* PtCu intermetallic [Pm-3m]: MS2 near-Fermi-level density of states (DOS, window half-width ≈ 0.2 eV) 1.067 states/eV per atom, Fermi-surface average of v_F 3.097 10⁵ m/s, structural energy difference relative to the P3m1 form 13.31 meV atom⁻¹
* Y2Pt8GaAl [Cmmm]: PBEsol near-Fermi-level density of states (DOS, window half-width ≈ 0.4 eV) 0.390 states/eV per atom
* lithium osmium oxide (LiOsO3) [R-3c]: SevenNet-l3i5 (machine-learned potential) B_0 163 GPa
* Ca2FNiO3 [P4/nmm]: PBE+U mean atomic volume 12.4 Å3/atom
* Sn2Ge2Se3Te [Pm]: rev-vdW-DF2 harmonic average of the effective mass of holes over crystal directions 0.378 m₀
* cadmium mercury telluride (CdHgTe2) [P-4m2], +2% [100] uniaxial strain, lateral dimensions fixed: Stillinger-Weber (force field) strain energy 2.786 meV atom⁻¹, uniaxial normal stress (compression negative) 1.306 GPa
* indium gallium aluminum antimonide (In2GaAl2Sb5) [Cm]: PBEsol electron effective mass 0.03 m₀
* hafnium vanadium oxide (HfVO4) [Pc], alternating spin-up and spin-down (001) planes: PBEsol net magnetization 0.00 μB per atom
* gallium aluminum arsenide (Ga2AlAs3) [Cm], -1.5% [100] uniaxial strain, lateral dimensions fixed: PBE electron effective mass 0.04 m₀
* strontium cadmium tungsten oxide (Sr2CdWO6) [Pmmn]: r2SCAN+D3(BJ)-ATM (remark: doubtful: it includes the strain energy of another functional's geometry) structural energy difference relative to the I4/m form 53.50 meV atom⁻¹
* bcc Nb: LDA mean atomic volume 17.2 Å3/atom [experiment: volume = 17.98 Å³/atom (diffraction)]
* lead ruthenium selenide (PbRuSe4) [Cmmm]: PBEsol (remark: doubtful: it includes the strain energy of another functional's geometry) ΔE_f 0.09 eV per atom
* magnesium cadmium tin oxide (MgCdSn2O6) [R3], ε_[0001] = +4.5%, uniaxial: PBE electron effective mass 0.22 m₀
* CrCo3 [R-3m]: BLYP net magnetization 0.96 μB per atom
* WZ AlAs, in the GaAs lattice: HSE06 calculated band gap 2.46 eV [experiment: unstrained AlAs (F-43m): band gap = 2.2 eV (298 K)]
* lead hafnium zirconium selenide (Pb3HfZr2Se9) [P3m1], external pressure of 2 GPa: AM05 (remark: doubtful: the gap is so narrow that the bands may be crossed or inverted) calculated minimum direct band gap 0.255 eV
* AlBaGeH [P3m1], ε_[0001] = -0.75%, uniaxial: PBE0@PBE calculated band gap 1.66 eV
* Cu3SbSe4 [I-42m]: PBE near-Fermi-level density of states (DOS, window half-width ≈ 0.2 eV) 0.368 states/eV per atom
* NaMgAlSe3 [C2/c]: PBEsol electron effective mass 0.17 m₀
* GeF2 [P212121]: HSE06@PBE calculated band gap 5.17 eV
* 2H-SeZn, (0001) plane strained biaxially by +1.5%, remaining dimensions unchanged: LDA harmonic average of the effective mass of holes over crystal directions 0.208 m₀ [experiment: unstrained SeZn (phase not stated): hole mass = 0.6 m_e (300 K, zincblende and wurtzite not distinguished)]
* VMoSe2Te2 [P3m1]: r2SCAN+rVV10 net magnetization 0.17 μB per atom
* Se2Si [Ibam]: PET-MAD-S 1.6+D3(BJ) (machine-learned potential) mean atomic volume 28.1 Å3/atom [experiment: volume = 28.28 Å³/atom (diffraction)]
* Mo6PtAl intermetallic [Pm-3], +3% [110] uniaxial strain, lateral dimensions fixed: PBE near-Fermi-level density of states (DOS, window half-width ≈ 0.2 eV) 0.581 states/eV per atom